Computed values

We ran PET-MAD-S 1.6 (machine-learned potential) on Nb6AlSb (Pm-3, No. 200) (+0.5% uniaxial strain along [111]) and found that its volume is 18.1 Å³/atom. When TaTe4 (P4/mcc) is calculated with PET-MAD-S 1.6 (machine-learned potential), the volume is 30.3 Å³/atom. In experiments on TaTe4 (P4cc), the volume is 28.89 Å³/atom (diffraction). When CrSi2 (Fm-3m, No. 225) is calculated with DFT-PBE, the volume is 15.2 Å³/atom. In the lab, CrSi2 (P6422) shows a volume of 12.02 Å³/atom (diffraction). When Au2In (P63/mmc, No. 194) is calculated with optB86b-vdW, the volume is 19.1 Å³/atom.